PdMgLaSi2 (space group I-4m2) | DFT (r2SCAN) | D_calc 5.60 g/cm^3 | energy above the lowest-energy combination of other phases -14 meV per atom | crystal binding energy relative to isolated atoms 4.61 eV per atom | DOS at the Fermi level 0.25 per eV per atom
Pt2Ba3Sb3 (space group P-62m) | DFT (r2SCAN) | D_calc 7.24 g/cm^3 | energy above the lowest-energy combination of other phases 51 meV per atom | crystal binding energy relative to isolated atoms 4.22 eV per atom | DOS at the Fermi level 0.66 per eV per atom
Zn3CdTe4 (space group P-43m) | r2SCAN with spin-orbit coupling | ΔE_valley (VBM, r2SCAN) 0.000 meV
Tl2SiSe3 (space group P-1), neutral V_Se defect, μ_Se at the Se-rich limit | r2SCAN+rVV10 | formation enthalpy 2.1 eV
Cd5TeS4 (space group I-4m2) | G₀W₀@r2SCAN (with r2SCAN's spin-orbit coupling added) | computed lowest direct G₀W₀ quasiparticle gap including SOC 1.53 eV | computed G₀W₀+SOC gap difference Eg(direct) − Eg(fundamental) 0.00 eV
Al2SbP (space group I-42d) | an optimally tuned hybrid (PBE-based, with a spin-orbit correction) | computed Eg,dir − Eg,fund (OT hybrid functional) 0.00 eV
NiY5S4 (space group I4/m), (0 0 1)-oriented surface | DFT (r2SCAN) (remark: on (001), next to Ni and Y) | final-state energy for NH3 dissociation onto adjacent sites (r2SCAN) -2.39 eV
SnVRh2 (space group I4/mmm) | DFT (r2SCAN) | D_calc 10.21 g/cm^3 | energy above the lowest-energy combination of other phases -25 meV per atom | crystal binding energy relative to isolated atoms 5.16 eV per atom | DOS at the Fermi level 0.36 per eV per atom
NaGe2N3 (space group Cmc2_1) | DD-r2SCANH with spin-orbit coupling | computed electronic band gap 4.7 eV
Ta2Zn3O8 (space group C2/c) | hybrid DFT (HSE06) | computed smallest direct band-gap energy Eg,dir 5.46 eV; vs experiment: band gap = 4.5 eV (powder, UV-Vis diffuse reflectance)
Nb2S (space group P4/nmm) | DFT (r2SCAN) | enthalpy of formation -0.8 eV per atom
Cs3Te2S (space group C2/m) | G₀W₀@r2SCAN | bandgap calculated with G0W0 2.48 eV